DFT results

Within PW91, elpasolite Cs2NaInF6 is found to have a G_VRH of 20.86 GPa, a VRH-averaged elastic modulus E of 52.90 GPa, a C11 of 64.09 GPa, a C12 of 24.89 GPa and a C44 of 21.75 GPa.
Within DFT (LDA), H4NBr in P-43m is found to have a G_VRH of 15.37 GPa, a VRH-averaged elastic modulus E of 39.46 GPa, a C11 of 49.40 GPa, a C12 of 20.96 GPa and a C44 of 16.18 GPa.
Cr3GeO8 in No. 47 was studied in PET-OMat-S (machine-learned potential), where its G_VRH equals 81.70 GPa and its VRH-averaged elastic modulus E equals 215.7 GPa.
Within MACE-MPA-0+D3(BJ) (machine-learned potential), ScBi3O6 in No. 146 is found to have a G_VRH of 25.14 GPa, a VRH-averaged elastic modulus E of 69.45 GPa, a C11 of 163.2 GPa, a C12 of 123.3 GPa, a C13 of 65.64 GPa and a C33 of 101.8 GPa.
Within MACE-MPA-0 (machine-learned potential), SnGe2SiO8 in No. 44 is found to have a G_VRH of 121.5 GPa and a VRH-averaged elastic modulus E of 305.9 GPa.
Within MACE-MPA-0+D3(BJ) (machine-learned potential), RbScHf2O6 in No. 38 is found to have a G_VRH of 70.53 GPa, a VRH-averaged elastic modulus E of 180.8 GPa, a Voigt-Reuss-Hill Poisson ratio ν_VRH of 0.282, an isotropic aggregate VP of 5.790 km/s, a polycrystalline transverse sound velocity of 3.191 km/s and a Debye temperature ΘD from the average sound velocity of 439.4 K.
Ag2Bi in R-3m was studied in PET-OMAD-S (machine-learned potential), where its G_VRH equals 19.42 GPa, its VRH-averaged elastic modulus E equals 53.70 GPa, its C11 equals 93.97 GPa, its C12 equals 60.61 GPa, its C13 equals 67.41 GPa and its C33 equals 114.3 GPa.
Within PET-MAD-S 1.6+D3(BJ) (machine-learned potential), TaNbP2 in Imm2 is found to have a G_VRH of 101.2 GPa, a VRH-averaged elastic modulus E of 254.1 GPa, a Voigt-Reuss-Hill Poisson ratio ν_VRH of 0.256, an isotropic aggregate VP of 5.867 km/s, a polycrystalline transverse sound velocity of 3.362 km/s and a Debye temperature ΘD from the average sound velocity of 445.3 K.
rock-salt InN in Fm-3m was studied in GFN1-xTB (tight binding), where its G_VRH equals 73.59 GPa, its VRH-averaged elastic modulus E equals 185.1 GPa, its energy relative to wurtzite equals 126.1 meV per atom, its Voigt-Reuss-Hill Poisson ratio ν_VRH equals 0.257, its isotropic aggregate VP equals 5.492 km/s and its polycrystalline transverse sound velocity equals 3.140 km/s.
Within PET-OMat-S (machine-learned potential), YInN2 in No. 166 is found to have a G_VRH of 73.15 GPa, a VRH-averaged elastic modulus E of 189.1 GPa, a C11 of 291.6 GPa, a C12 of 94.23 GPa, a C13 of 82.04 GPa and a C33 of 269.4 GPa.
WNbSi2 in No. 26 was studied in SevenNet-0 (machine-learned potential), where its G_VRH equals 50.49 GPa, its VRH-averaged elastic modulus E equals 139.8 GPa, its Voigt-Reuss-Hill Poisson ratio ν_VRH equals 0.384, its isotropic aggregate VP equals 5.403 km/s, its polycrystalline transverse sound velocity equals 2.344 km/s and its Debye temperature ΘD from the average sound velocity equals 319.3 K.
antifluorite Mg2Ge in Fm-3m was studied in DFT-PBE, where its G_VRH equals 41.90 GPa, its VRH-averaged elastic modulus E equals 98.28 GPa, its C11 equals 107.0 GPa, its C12 equals 21.54 GPa and its C44 equals 41.36 GPa. In experiments on Mg2Ge (Fm-3m), the shear modulus is 46.8 GPa (Voigt average from measured stiffnesses), the C11 is 117.9 GPa, the C12 is 23 GPa and the C44 is 46.5 GPa (sound velocities).
Nb8Al2C3N3 in No. 164 was studied in MACE-MPA-0 (machine-learned potential), where its G_VRH equals 95.89 GPa, its VRH-averaged elastic modulus E equals 252.1 GPa, its C11 equals 337.8 GPa, its C12 equals 156.4 GPa, its C13 equals 179.3 GPa and its C33 equals 335.7 GPa.
Within PET-OMat-S (machine-learned potential), TiSiC2 in R3m is found to have a G_VRH of 66.80 GPa, a VRH-averaged elastic modulus E of 177.4 GPa, a C11 of 316.5 GPa, a C12 of 99.66 GPa, a C13 of 92.51 GPa and a C33 of 347.7 GPa.
Within GFN1-xTB (tight binding), 4H-Si in No. 194 is found to have a G_VRH of 45.63 GPa, a VRH-averaged elastic modulus E of 115.8 GPa, a C11 of 150.6 GPa, a C12 of 55.63 GPa, a C13 of 43.02 GPa and a C33 of 166.4 GPa. In the lab, Si (Fd-3m) shows a shear modulus of 63.7 GPa (300 K). In the lab, Si (diamond, Fd-3m) shows a Young's modulus of 160 GPa.
rock-salt VC in No. 225 was studied in DFT-PBEsol (remark: doubtful), where its G_VRH equals 225.2 GPa, its Voigt-Reuss-Hill Poisson ratio ν_VRH equals 0.221, its isotropic aggregate VP equals 10.26 km/s, its polycrystalline transverse sound velocity equals 6.136 km/s and its Debye temperature ΘD from the average sound velocity equals 981.4 K. Experimentally, it has a shear modulus of 159 GPa and a Poisson's ratio of 0.22 (298 K).